Computed values

According to DFT (r2SCAN), ordered Cs2AuAs0.5P0.5 [Amm2] (under uniaxial strain of -2.4% in the [100] direction) has an average volume per atom of 36 Å³ per atom.
According to DFT-PBEsol, Mo2PtCo5 [Amm2] has an average volume per atom of 12 Å³ per atom.
At the r²SCAN+rVV10 level, Cr2MoVN4 [P-6m2] (under biaxial strain of -2.25% in the (0001) plane) shows an average volume per atom of 8 Å³ per atom.
At the hybrid DFT (HSE06) level, AlYCu2 [Fm-3m] shows an average volume per atom of 17 Å³ per atom.
According to DFT (r2SCAN), Ba6Zn2HgIn3 [Immm] has an average volume per atom of 37 Å³ per atom.
At the DFT (r2SCAN) level, ordered Si0.3Ge0.7 [I-4m2] (under uniaxial strain of +2.4% in the [100] direction) shows an average volume per atom of 22 Å³ per atom.
According to r²SCAN+D3(BJ), MgSn5O6 [P4mm] has an average volume per atom of 17 Å³ per atom.
According to AM05, SrS3 [P-421m] has an average volume per atom of 22 Å³ per atom.
According to DFT-PBEsol, Y3Sc3RhPbSi [P-6] (under biaxial strain of -1.2% in the (0001) plane) has an average volume per atom of 23 Å³ per atom.
At the HSEsol+SOC level, Sr2Ga2Bi [Cmmm] (under biaxial strain of +2% in the (001) plane) shows an average volume per atom of 29 Å³ per atom.
At the SevenNet-l3i5 (machine-learned potential) level, Cs2LiCrF6 [P-3m1] shows an average volume per atom of 18 Å³ per atom.
At the MS-PBEl level, Sr6Pt2Au [P-31m] (under biaxial strain of +2.4% in the (0001) plane) shows an average volume per atom of 41 Å³ per atom.
At the DFT-PBEsol level, HfO3 [R-3m] shows an average volume per atom of 17 Å³ per atom.
According to DFT (r2SCAN), Ca2NiCd3Ga4 [P-4m2] has an average volume per atom of 21 Å³ per atom.
According to DFT-PBEsol, SrPtGe [P213] has an average volume per atom of 24 Å³ per atom.
At the PET-OMat-S (machine-learned potential) level, Cr2MoAg12 [I4/m] shows an average volume per atom of 17 Å³ per atom.
At the r²SCAN+D3(BJ) level, RbCdCl2Br [P4/mmm] shows an average volume per atom of 29 Å³ per atom.
According to DFT-PBEsol, Ti4Mo3 [R-3m] has an average volume per atom of 16 Å³ per atom.
At the PET-OMat-S (machine-learned potential) level, ordered In0.75Ga0.125Al0.125N [P3m1] (under biaxial strain of -1.2% in the (0001) plane) shows an average volume per atom of 14 Å³ per atom.
According to MACE-MPA-0+D3(BJ) (machine-learned potential), CO2 [P42/mnm] (remark: doubtful: it relaxed to a cell whose proportions differ from the given one's by over 8%) has an average volume per atom of 17 Å³ per atom. As measured, CO2 (Pa-3) has a volume of 14.82 Å³/atom (150 K, diffraction).
At the DFT-PBEsol level, ε-FeSi (at 12 gigapascals) shows an average volume per atom of 10 Å³ per atom.
At the vdW-DF3-opt1 level, Ti2Se3 [R-3m] shows an average volume per atom of 20 Å³ per atom.
According to r²SCAN+D3(BJ)-ATM, C4H6N2O4 [P-1] (at 1 gigapascals) has an average volume per atom of 8 Å³ per atom. When C4H6N2O4 (P-1) at ambient pressure is measured, the volume is 9.08 Å³/atom (150 K, diffraction).
At the r²SCAN+D3(BJ) level, C7H7FN2S [P-1] (at 2 GPa) shows an average volume per atom of 9 Å³ per atom.
According to PET-OMat-S+D3(BJ) (machine-learned potential), ordered Mg0.5Hg0.5S0.875Se0.125 [P3m1] has an average volume per atom of 24 Å³ per atom.
According to MACE-MPA-0+D3(BJ) (machine-learned potential), YAl2CNO [R-3m] has an average volume per atom of 12 Å³ per atom.
According to DFT-PBEsol, Dy2Pd3ZnSi4 [P-4m2] has an average volume per atom of 17 Å³ per atom.
According to DFT (r2SCAN), Mg2Ge3 [C2/m] has an average volume per atom of 19 Å³ per atom.
At the DFT-PBEsol level, Y3IrAl3SnGe [P-6] (under uniaxial strain of +0.75% in the [11-20] direction) shows an average volume per atom of 20 Å³ per atom.
According to DFT-PBEsol, Pb2CdSn2S5 [R-3m] (under biaxial strain of +0.5% in the (0001) plane) has an average volume per atom of 24 Å³ per atom.
According to DFT (r2SCAN), SrAl2P2 [P63/mmc] has an average volume per atom of 23 Å³ per atom.
According to DFT-PBEsol, Nb3Si5C8 [P3m1] has an average volume per atom of 12 Å³ per atom.